DFT results

Q: What does DFT (r2SCAN) give for monoclinic TiTa2NbC4 (C2/m, no. 12)?
A: The V/N is 11.0 Å³/atom.

Task: estimate the DFT (PBEsol) result for InTlBi2 (P3m1) (at 3 GPa).
Answer: V/N 36.3 Å³/atom

Task: estimate the PET-OMAD-S (machine-learned potential) result for RbAlO2 (Fd-3m) (+1.5% biaxial strain in the (110) plane).
Answer: V/N 16.6 Å³/atom
As measured, unstrained RbAlO2 (Fd-3m) has a volume of 15.47 Å³/atom (diffraction).

Q: What does PET-OMat-S (machine-learned potential) give for cubic Ca2HgSb (Fm-3m, no. 225)?
A: The V/N is 28.2 Å³/atom.

Task: estimate the GFN1-xTB (tight binding) result for tetragonal W7Mo (P-4m2, no. 115) (-0.8% uniaxial strain along [001]).
Answer: V/N 17.7 Å³/atom

Q: What does DFT (PBE) give for tetragonal YPt2InP (P4/nmm, no. 129)?
A: The V/N is 19.9 Å³/atom.

Q: What does RPBE give for monoclinic Sc5YN6 (P2/m, no. 10)?
A: The V/N is 12.3 Å³/atom.

Q: What does DFT-LDA give for Heusler TiRu2Al (Fm-3m, no. 225)?
A: The V/N is 13.4 Å³/atom.

Q: What does DFT (r2SCAN) give for cubic MgNbO3 (Pm-3m, no. 221)?
A: The V/N is 12.9 Å³/atom.

Task: estimate the WC result for orthorhombic NbVN2 (Pmm2, no. 25).
Answer: V/N 9.6 Å³/atom

Q: What does DFT (r2SCAN) give for orthorhombic hafnium titanate (Pmmm, no. 47)?
A: The V/N is 11.5 Å³/atom.

Task: estimate the MACE-MPA-0 (machine-learned potential) result for rhombohedral InAlNSb (R3m, no. 160) (-1% biaxial strain in the (0001) plane).
Answer: V/N 21.8 Å³/atom